[optB88-vdW] WMo3Se6Te2 in Pm: computed max. energy gap near E_F = 0.717 eV, computed gap between the highest occupied and lowest unoccupied levels = 0.717 eV
[DFT-HSE06] In3AlAs2Sb2 in No. 25, neutral Al vacancy (V_Al), 32 atoms/cell: computed max. energy gap near E_F = 0.406 eV, computed gap between the highest occupied and lowest unoccupied levels = 0.000 eV
[HSEsol] Ba2OsHO6 in No. 8, neutral O vacancy (V_O) (site 5 of 5), 30 atoms/cell (remark: not the ground state; doubtful): computed max. energy gap near E_F = 0.361 eV
[DFT-r2SCAN] InGa2AlO6 in No. 148: computed max. energy gap near E_F = 3.347 eV, computed gap between the highest occupied and lowest unoccupied levels = 3.347 eV
[DFT-HSE06] wurtz-stannite Ag2CdGeS4, substitutional W impurity at the Ag site (W_Ag), substitution level 1/8: computed max. energy gap near E_F = 0.435 eV, computed gap between the highest occupied and lowest unoccupied levels = 0.435 eV, net spin magnetisation per cell = 1 μB, maximum local spin moment = 0.675 μB [expt.: undoped Ag2CdGeS4 (orthorhombic): band gap = 2.32 eV]
[DFT-HSE06] H6AlO4I in C2/c, Ge substituting for Al, 1 in 4: computed max. energy gap near E_F = 1.831 eV, computed gap between the highest occupied and lowest unoccupied levels = 1.831 eV, net spin magnetisation per cell = 1 μB, maximum local spin moment = 0.265 μB
[M05-2X] kesterite Cu2ZnSnSe4: computed max. energy gap near E_F = 3.451 eV, computed gap between the highest occupied and lowest unoccupied levels = 3.451 eV [expt.: band gap = 1.0 eV (kesterite, approximate value)]
[DFT-PBEsol] ordered Hf0.5Ti0.5O2 in No. 4: computed max. energy gap near E_F = 2.662 eV, computed gap between the highest occupied and lowest unoccupied levels = 2.662 eV [expt.: Hf0.5Ti0.5O2 (orthorhombic, Pbcn): optical gap = 3.42 eV (nanostructure, nanocrystalline sputtered film, allowed indirect transition, optical transmission)]
[r²SCAN0] ZnSnSb2 in I-42d (remark: doubtful: the result may owe much to the strain of another method's geometry): computed max. energy gap near E_F = 0.409 eV, computed gap between the highest occupied and lowest unoccupied levels = 0.409 eV [expt.: band gap = 0.4 eV (chalcopyrite)]
[DFT-HSE06] Bi3InTe6 in No. 36, substitutional Cd impurity at the Bi site (Cd_Bi) (site 1 of 2), substitution level 1/12: computed max. energy gap near E_F = 0.534 eV, computed gap between the highest occupied and lowest unoccupied levels = 0.000 eV
[DFT-r2SCAN] Mn2Cr3AlS8 in R-3m, neutral Al-on-Mn antisite, 28-atom cell: computed max. energy gap near E_F = 0.960 eV, computed gap between the highest occupied and lowest unoccupied levels = 0.000 eV
[DFT-HSE06] In4AsSb3 in Pm, neutral Sb vacancy (site 3 of 3), 32-atom cell: computed max. energy gap near E_F = 0.383 eV, computed gap between the highest occupied and lowest unoccupied levels = 0.000 eV
[DFT-r2SCAN] Pb4Se3Te in Cmmm, neutral Se vacancy (site 2 of 2), 32-atom cell (remark: doubtful: the k-points may have missed a band edge, or a crossing of bands): computed max. energy gap near E_F = 0.462 eV, computed gap between the highest occupied and lowest unoccupied levels = 0.462 eV
[DFT-HSE06] BaLa2ZnS5 in No. 140, substitutional In impurity at the Zn site (In_Zn), substitution level 1/4: computed max. energy gap near E_F = 2.029 eV, computed gap between the highest occupied and lowest unoccupied levels = 0.000 eV
[DFT-HSE06] wurtzite InP, substitutional As impurity at the P site (As_P), substitution level 1/18: computed max. energy gap near E_F = 1.361 eV, computed gap between the highest occupied and lowest unoccupied levels = 1.361 eV [expt.: InP (P63mc): band gap = 1.42 eV (nanostructure, 300 K, photoluminescence)]
[vdW-DF-cx] InGa5AlAs7 in No. 160, neutral As vacancy (V_As) (site 5 of 7), 42 atoms/cell (remark: doubtful): computed max. energy gap near E_F = 0.364 eV
[DFT-HSE06] Sr2GeTe4 in Ama2, Sb substituting for Te (site 3 of 3), 1 in 16 (remark: doubtful): computed max. energy gap near E_F = 0.390 eV
[optB86b-vdW] Sr2PdTeO6 in No. 12: computed max. energy gap near E_F = 1.347 eV, computed gap between the highest occupied and lowest unoccupied levels = 1.347 eV
[DFT-HSE06] Mg2SnZnO4 in No. 6: computed max. energy gap near E_F = 2.129 eV, computed gap between the highest occupied and lowest unoccupied levels = 2.129 eV
[HSE12] rock-salt KBr in Fm-3m: computed max. energy gap near E_F = 5.931 eV, computed gap between the highest occupied and lowest unoccupied levels = 5.931 eV [expt.: band gap = 7.4 eV]
[DFT-HSE06] Pb5Sn3SSe7 in No. 6: computed max. energy gap near E_F = 0.464 eV, computed gap between the highest occupied and lowest unoccupied levels = 0.464 eV
[DFT-HSE06] stannite-type Cu2ZnGeSe4, substitutional Cr impurity at the Cu site (Cr_Cu), substitution level 1/8: computed max. energy gap near E_F = 0.204 eV, computed gap between the highest occupied and lowest unoccupied levels = 0.204 eV [expt.: undoped Cu2ZnGeSe4 (tetragonal): band gap = 1.63 eV]
[DFT-HSE06] Cs2SbOF5 in No. 107, substitutional K impurity at the Cs site (K_Cs), substitution level 1/8: computed max. energy gap near E_F = 5.126 eV, computed gap between the highest occupied and lowest unoccupied levels = 5.126 eV
[DFT-HSE06] LiZrNiIn in No. 216, substitutional Cu impurity at the Ni site (Cu_Ni), substitution level 1/8: computed max. energy gap near E_F = 0.618 eV, computed gap between the highest occupied and lowest unoccupied levels = 0.000 eV
[DFT-r2SCAN] Ca4SnTe5 in No. 139: computed max. energy gap near E_F = 0.886 eV, computed gap between the highest occupied and lowest unoccupied levels = 0.886 eV
[RS-DDH] CaB2N4H16 in No. 12: computed max. energy gap near E_F = 8.934 eV, computed gap between the highest occupied and lowest unoccupied levels = 8.934 eV
[DFT-HSE06] monoclinic La2SiO5, substitutional Br impurity at the O site (Br_O) (site 4 of 5), substitution level 1/40: computed max. energy gap near E_F = 5.049 eV, computed gap between the highest occupied and lowest unoccupied levels = 1.059 eV, net spin magnetisation per cell = 1 μB, maximum local spin moment = 0.187 μB [expt.: La2SiO5 (P21/c): optical gap = 4.94 eV (undoped, indirect-allowed Tauc plot, diffuse reflectance)]
[DFT-HSE06] CsCaAt3 in No. 194: computed max. energy gap near E_F = 3.585 eV, computed gap between the highest occupied and lowest unoccupied levels = 3.585 eV
[GW (G₀W₀@r²SCAN)] Zn4SSeTe2 in No. 160, neutral antisite S on the Te sublattice (S_Te) (site 1 of 2), 32 atoms/cell: computed max. energy gap near E_F = 1.464 eV, computed gap between the highest occupied and lowest unoccupied levels = 1.464 eV
[r²SCAN+rVV10] Sn3GeS3Se5 in No. 156: computed max. energy gap near E_F = 0.340 eV, computed gap between the highest occupied and lowest unoccupied levels = 0.340 eV
[AM05] InGa2Al5P8 in No. 6, substitutional Zn impurity at the Al site (Zn_Al) (site 3 of 5), substitution level 1/10: computed max. energy gap near E_F = 1.384 eV, computed gap between the highest occupied and lowest unoccupied levels = 0.000 eV
[GAM] InGa5Te4S2 in No. 8, substitutional I impurity at the Te site (I_Te) (site 3 of 4), dopant: I, 8.33%: computed max. energy gap near E_F = 0.893 eV, computed gap between the highest occupied and lowest unoccupied levels = 0.000 eV